Crystal & Symmetry & System & measured & Theory & Remark & Result \\
\hline
Nb$_3$As & Pm$\bar{3}$n, #223 & - & - & DFT-r2SCAN & doubtful & density of electronic states g(E) within roughly 0.2 eV on either side of the Fermi level 0.408 states/eV per atom \\
Cs$_2$In$_2$Br$_3$F$_3$ & R3m, #160 & - & - & DFT-PBE & - & calculated minimum direct energy gap 2.841 eV \\
ZnIn$_6$GeN$_8$ & P3m1, #156 & - & - & SevenNet-0 (machine-learned potential) & - & bulk elastic modulus 119 GPa \\
edgarbaileyite (Hg$_6$Si$_2$O$_7$) & - & +2% biaxial strain in the (010) plane & unstrained Hg6Si2O7 (C2/m): volume 16.74 Å³/atom (diffraction) & MACE-MPA-0 (machine-learned potential) & - & mean atomic volume 18.3 Å³/atom \\
silicon dioxide & P6$_2$22, #180 & +3% biaxial strain in the (0001) plane & - & optB88-vdW & doubtful & direction-averaged hole mass m$_h$ (harmonic mean) 2.529 m_e \\
rock-salt GaN & Fm-3m & - & GaN (F-43m): highest zone-centre phonon 552 cm⁻¹ & DFT-PBE & without LO-TO splitting & maximum zone-center phonon frequency (no LO-TO splitting) 210 cm-1 \\
K$_2$AgInF$_6$ & Fm$\bar{3}$m, #225 & - & - & DFT-PBEsol & - & mean atomic volume 17.3 Å³/atom \\
Sr$_2$HfSnO$_6$ & I4/m, #87 & - & - & DFT (LDA) & - & mean atomic volume 13.0 Å³/atom \\
B2 RhAl & Pm-3m & - & - & DFT-r2SCAN & - & elastic constant C$_{44}$ 123.2 GPa; Poisson's ratio (Voigt–Reuss–Hill average) 0.289; isotropic aggregate V$_P$ 6.640 km s⁻¹; transverse acoustic velocity v$_T$ in polycrystalline form 3.618 km s⁻¹; θ$_D$ from elastic constants 508.0 K \\
NaTaSO$_2$ & P4/mmm, #123 & - & - & MACE-MPA-0+D3(BJ) (machine-learned potential) & - & G$_H$ 79.88 GPa; isotropic Young's modulus in the Voigt–Reuss–Hill (VRH) scheme 201.9 GPa; elastic constant C$_{11}$ 383.2 GPa; elastic constant C$_{12}$ 71.32 GPa; elastic constant C$_{13}$ 45.26 GPa; elastic constant C$_{33}$ 232.6 GPa \\
NbMoS$_4$ & P$\bar{6}$m2, #187 & +3% biaxial strain in the (0001) plane, other dimensions held & - & GFN1-xTB (tight binding) & - & calculated band gap 0.00 eV \\
zinc-blende cadmium sulphide & - & - & CdS (P63mc): bulk modulus 60.7 GPa & DFT-PBE & - & bulk elastic modulus 54 GPa \\
LuInGa$_2$O$_6$ & P$\bar{3}$m1, #164 & - & - & PBE0 & doubtful & calculated band gap 2.06 eV \\
ordered Mg$_{0.5}$Zn$_{0.5}$O & I4$_1$/amd, #141 & +1% uniaxial strain along [100] & - & DFT-PBEsol & - & lattice constant c 8.485 Å; density 5.270 g/cc; mean NN distance 2.096 Å; distance from zinc to the closest atom in its first coordination shell 2.113 Å; first-shell Zn bond distance (max.) 2.153 Å; average lateral strain -0.304 % \\
Ti$_6$Fe$_{16}$Ir$_7$ & Fm$\bar{3}$m, #225 & - & - & DFT-PBE & - & net magnetic moment μ 1.04 μ_B/atom \\
CdZn4S5 & R3m & +2.4% biaxial strain in the (10-10) plane & - & DFT-PBEsol & - & mean atomic volume 20.8 Å³/atom \\
B1 potassium iodide & - & - & volume 43.78 Å³/atom (diffraction) & DFT (LDA) & - & mean atomic volume 39.9 Å³/atom \\
Sc$_2$O$_2$Se & I4/mmm, #139 & at 10 GPa & - & DFT-PBEsol & - & lattice parameter a 3.502 Å; lattice constant c 10.84 Å; density 5.020 g/cc; mean NN distance 2.221 Å; distance from scandium to the closest atom in its first coordination shell 2.027 Å; first-shell Sc bond distance (max.) 2.027 Å \\
Gd$_2$Co$_2$Ni$_7$Sn & Cmmm, #65 & - & - & PBE+U & - & net magnetic moment μ 0.87 μ_B/atom \\
ScAuGa & P63mc & -1.6% biaxial strain in the (0001) plane & - & LAK & - & density of electronic states g(E) within roughly 0.2 eV on either side of the Fermi level 0.605 states/eV per atom \\
ScAsSe$_2$Te & - & two-dimensional (2D) nanosheet, on the lattice of ScSbSe2Te & - & DFT-PBEsol & - & lowest zone-centre optic mode frequency (negative when imaginary) 56.26 cm-1 \\
NaMnBi & P4/nmm, #129 & - & - & PBE0 & - & net magnetic moment μ 0.00 μ_B/atom \\
Li2AsCl & P-6m2 & at 8 GPa & - & DFT-PBE & - & density of electronic states g(E) within roughly 0.2 eV on either side of the Fermi level 0.117 states/eV per atom \\
TiTaNbN$_3$ & Pmm2, #25 & -1% uniaxial strain along [001] & - & PET-MAD-S 1.6 (machine-learned potential) & - & mean atomic volume 10.4 Å³/atom \\
GeSc$_4$Te$_7$ & P$\bar{3}$m1, #164 & +1.6% biaxial strain in the (0001) plane & - & rev-vdW-DF2 & - & out-of-plane strain normal to (0001) -1.003 % \\
FePt$_2$Cu & P4/mmm, #123 & - & - & WC & not the ground state & density of electronic states g(E) within roughly 0.2 eV on either side of the Fermi level 0.751 states/eV per atom; mean carrier speed at the Fermi energy 3.671 10⁵ m/s; spin polarization P close to the Fermi level -58.33 %; largest single-site spin moment (m$_{max}$) 3.156 Bohr magnetons \\
Li$_4$YSbO$_6$ & C2, #5 & - & - & DFT-PBEsol & - & mean atomic volume 10.2 Å³/atom \\
Cd$_2$HgZn$_3$Te$_6$ & P3m1, #156 & P3m1 order with 40% unlike pairs & - & MACE-MPA-0 (machine-learned potential) & - & mean atomic volume 33.3 Å³/atom \\
Hf6C5 & C2/m & - & - & LAK & - & density of electronic states g(E) within roughly 0.4 eV on either side of the Fermi level 0.200 states/eV per atom \\
Co$_2$Ag$_2$AlAs & P3m1, #156 & - & - & SevenNet-l3i5 (machine-learned potential) & - & formation energy per atom -0.05 eV/atom \\
NiFe & C2/m, #12 & +0.75% biaxial strain in the (001) plane & unstrained NiFe (tetrataenite, P4/mmm): density 8.28 g/cm³ & DFT-PBEsol & - & lattice parameter a 8.260 Å; b lattice parameter 2.496 Å; lattice constant c 4.299 Å; density 8.736 g/cc; mean NN distance 2.443 Å; distance from iron to the closest atom in its first coordination shell 2.443 Å \\
Sn2Si5Ge7 & Imm2 & Imm2 order with 29% unlike pairs & - & DFT-PBE & doubtful: the gap is so narrow that the bands may be crossed or inverted & calculated band gap 0.08 eV \\